{"formula": "ordered WS0.25Se1.75", "sg": "P3m1, no. 156", "xc": "HSE06@PBE", "calculated band gap [eV]": 1.15}
{"formula": "Cs2CuF6", "sg": "Fm-3m", "xc": "DFT-PBE", "lattice constant a [Å]": 9.120, "density [g/cm³]": 3.882, "mean distance to the nearest neighbour [Å]": 2.179, "shortest distance from Cs to its first shell of neighbours [Å]": 3.250, "longest distance from Cs to its first shell of neighbours [Å]": 3.250, "expt.": "a = 8.876 Å (K2PtCl6 type)"}
{"formula": "TaNbV2O10", "sg": "Pm, no. 6", "case": "strained +3.38% in shear between [010] and [100]", "xc": "hybrid DFT (HSE06)", "calculated smallest direct gap [eV]": 3.284}
{"formula": "zirconium dioxide", "sg": "Pbcn, no. 60", "xc": "PET-MAD-S 1.6 (machine-learned potential)", "volume [Å³ per atom]": 12.5, "expt.": "ZrO2 (P21/c): volume = 11.72 Å³/atom (diffraction)"}